First-principles data

Sc2AlIn3N6 (P1), (010)-plane biaxial strain: -0.75% / DFT-PBE / volume: 14.4 Å³ per atom
HfTaO4 (P4/mmm) / DFT-PBEsol / volume: 10.3 Å³ per atom
rocksalt AgCl (Fm-3m) / DFT-PBEsol / volume: 20.2 Å³ per atom [observed: volume 21.33 Å³/atom (diffraction)]
Cd2ZnSe3 (P3m1), (11-20)-plane biaxial strain: +0.75% / Stillinger-Weber (force field) / volume: 26.2 Å³ per atom
galena (PbS) (Fm-3m) / PET-MAD-S 1.6 (machine-learned potential) / volume: 26.8 Å³ per atom [observed: volume 25.91 Å³/atom (150 K, diffraction)]
Mg5ZnO6 (Cmmm), pressurized to 4 GPa / PBEsol+D3(BJ) / volume: 9.1 Å³ per atom
Li3BiS3 (R3c), pressurized to 10 GPa / DFT-PBEsol / volume: 15.4 Å³ per atom
La2YLuO6 (Pm) / DFT-PBE / volume: 15.0 Å³ per atom
YScN2 (P4/mmm) / DFT-PBE / volume: 13.2 Å³ per atom
Cs3As5O9 (P31m) / MACE-MPA-0 (machine-learned potential) / volume: 24.7 Å³ per atom [observed: volume 21.95 Å³/atom (diffraction)]
Ni3Cu3Sn2 (R-3m), at 16 GPa / DFT-PBE / volume: 12.5 Å³ per atom
Li2TiSiO5 (P4/nmm) / rigid-ion Morse (force field) (remark: doubtful: it relaxed to a cell whose proportions differ from the given one's by over 8%) / volume: 9.7 Å³ per atom
CdSiMoO6 (P312) / LDA+U / volume: 10.9 Å³ per atom
Ba2YNbO6 (Fm-3m) / PET-MAD-S 1.6+D3(BJ) (machine-learned potential) / volume: 15.0 Å³ per atom [observed: volume 14.99 Å³/atom (diffraction)]
K2MnS2 (Ibam) / DFT-PBE (remark: not the ground state) / volume: 27.7 Å³ per atom [observed: volume 27.06 Å³/atom (diffraction)]
CoCu2Al (R-3m) / EAM (force field) / volume: 12.8 Å³ per atom